Simulation summary

DFT (PBEsol) predicts that the (010) surface of Y2ScAlN4 in No. 12 (4.9 Å thick film) has an electron affinity of 2.74 eV. DFT-LDA predicts that ScHf2B6 in No. 162 has an electronic density of states near the Fermi level (within about 0.4 eV) of 0.177 states/eV per atom. DFT (PBEsol) gives the (010) surface of UCoGe in No. 62 (6.5 Å thick film) a surface energy of 1.65 J/m². DFT-LDA gives the (100) surface of TiAl2 in No. 59 (6.2 Å thick film) (remark: doubtful: it includes the strain energy of another functional's geometry) a surface energy of 1.58 J/m². MACE-MPA-0 (machine-learned potential) gives Ag_Ru (next to 8 Al, 2 Co, 1 Ni and 3 Ru) in Ru3CoNi2Al6 in No. 38 (1/6 substitution) a substitutional energy of 1.33 eV. DFT (r2SCAN) gives a (010) film of FrLi2As (about 14 Å thick (on the ordered crystal's own axes), with In for the outermost Li) an ionisation energy of 3.98 eV. hybrid DFT (HSE06) predicts that BaGeAs2 in I-42d has a theoretical Eg of 0.55 eV. hybrid DFT (HSE06) predicts that ordered CdS0.75Se0.25 in No. 31 has an a-axis length of 8.428 Å, a length of lattice vector b of 7.297 Å, a c of 6.851 Å, a calculated density of 4.925 g/cm^3, an average nearest-neighbor distance ⟨dNN⟩ of 2.561 Å and a closest atom–atom distance of 2.545 Å. r2SCAN+D3(BJ) predicts that Mg3Zr2 in No. 166 has an electronic density of states near the Fermi level (within about 0.4 eV) of 0.705 states/eV per atom. hybrid DFT (HSE06) gives Ca6MgGa in No. 12 an electronic density of states near the Fermi level (within about 0.4 eV) of 0.631 states/eV per atom. optB86b-vdW gives Na_Pb (next to 3 Se and 3 Te) in Pb4SSe2Te in No. 160 (1/16 substitution) a theoretical largest energy gap near the Fermi level of 0.399 eV and a theoretical energy gap between occupied and unoccupied states of 0.000 eV. DFT (r2SCAN) gives Te substituting for Ta in ferroelectric LiTaO3 in R3c (25% Te) an a-axis length of 5.151 Å, a mean distance between the dopant and its 6 nearest neighbours of 2.052 Å and a relative change in volume per atom of 1.244 %. MS1 predicts that the (100) surface of TaPd in No. 129 (4.9 Å thick film) has an electronic density of states near the Fermi level (within about 0.2 eV) of 0.968 states/eV per atom. HSE06+D3(BJ) predicts that a neutral Se vacancy (site 5 of 5) in TiPt3S3Se5 in Cm (24-atom cell) has a theoretical largest energy gap near the Fermi level of 0.291 eV and a theoretical energy gap between occupied and unoccupied states of 0.291 eV. hybrid DFT (HSE06) predicts that ordered Cd0.75Hg0.25S in No. 6 (remark: doubtful: it includes the strain energy of another functional's geometry) has a formation energy referenced to the R3m phases of CdS and HgS of 0.366 meV atom⁻¹. hybrid DFT (HSE06) gives neutral Va_Al in ordered In0.75Al0.25Sb in No. 5 (supercell size: 48 atoms, reference: pure elements) (remark: doubtful: it includes the strain energy of another functional's geometry) a defect formation enthalpy ΔHf of 3.21 eV. DFT (PBEsol) predicts that MgCd8 in No. 139 has an a-axis length of 9.279 Å, a c of 4.351 Å, a calculated density of 8.188 g/cm^3, an average nearest-neighbor distance ⟨dNN⟩ of 3.082 Å and a mean bond length at the Cd site for 12-fold coordination of 3.088 Å. hybrid DFT (HSE06) gives ordered Ga0.2Al0.8N in No. 44 a theoretical Eg of 4.39 eV. DFT (PBEsol) gives EuCd11 in No. 141 an a-axis length of 11.79 Å and a c of 7.599 Å. MS-PBEl gives Ag_Rh in Sc3Rh2In3 in No. 189 (1/6 substitution) (remark: doubtful: it includes the strain energy of another functional's geometry) a substitutional energy of 0.88 eV. DFT-LDA predicts that InSnO2 in No. 12 has a theoretical Eg of 0.00 eV. DFT (r2SCAN) gives neutral Va_In (next to 1 Ga, 4 In and 7 Mg) in ordered Mg2In2.5Ga0.5 in No. 2 (calculated in a cell of 30 atoms) an average outward breathing displacement of the defect's nearest neighbours of -0.066 Å and a largest displacement of a host atom of 0.244 Å. hybrid DFT (HSE06) predicts that the (101) surface of Mg5Sc4 in No. 139 (8.4 Å thick film) (remark: doubtful: it includes the strain energy of another functional's geometry) has a surface energy of 1.23 J/m². DFT (PBEsol) gives CaV2O4 in No. 141 an electronic density of states near the Fermi level (within about 0.4 eV) of 0.757 states/eV per atom and a maximum spin magnetic moment on a single atom of 1.446 Bohr magnetons. In the lab, CaV2O4 (monoclinic distorted CaFe2O4-type, P21/c) shows an ordered moment of 0.97 μB (single crystal, for V, 6 K, single-crystal neutron diffraction).